Calculated properties

Q: What does PBEsol give for Rb4OsO4 (C2/m, No. 12)?
A: The mean atomic volume is 21.1 Å^3/atom.

Experimentally, Ti (P63/mmc) has a volume of 17.66 Å³/atom (diffraction).
Task: estimate the PBEsol result for Ti (Fm-3m).
Answer: mean atomic volume 16.7 Å^3/atom

Q: What does PET-MAD-S 1.6 (machine-learned potential) give for Ag5Sn2 (P-1, No. 2)?
A: The mean atomic volume is 19.5 Å^3/atom.

Task: estimate the PBEsol result for β-Mn-type Mo3Al2C.
Answer: mean atomic volume 13.2 Å^3/atom

Q: What does HSE06 give for Rb2MgIBr3 (Immm, No. 71) (at 3 GPa)?
A: The mean atomic volume is 33.3 Å^3/atom.

Q: What does PBEsol give for W2FePt9 (P4/mmm, No. 123)?
A: The mean atomic volume is 14.9 Å^3/atom.

Task: estimate the SevenNet-l3i5 (machine-learned potential) result for Mg3WAu12 (P4/mmm, No. 123).
Answer: mean atomic volume 17.9 Å^3/atom

Task: estimate the PBEsol result for HgGeBi2 (I-42d) (+0.8% uniaxial strain along [110]).
Answer: mean atomic volume 34.5 Å^3/atom

Experiment gives AlN (P63mc) at ambient pressure a volume of 10.43 Å³/atom (diffraction).
Task: estimate the r2SCAN result for zinc-blende AlN (at 3 GPa).
Answer: mean atomic volume 10.3 Å^3/atom

In the lab, LuGa3 (Pm-3m) shows a volume of 18.11 Å³/atom (diffraction).
Q: What does r2SCAN give for LuGa3 (Pm-3m)?
A: The mean atomic volume is 18.0 Å^3/atom.

Q: What does BEEF-vdW give for La4ZnAg2In (R-3m, No. 166)?
A: The mean atomic volume is 29.2 Å^3/atom.

Task: estimate the PBEsol result for Ta6FeSb2 (P-62m, No. 189).
Answer: mean atomic volume 17.6 Å^3/atom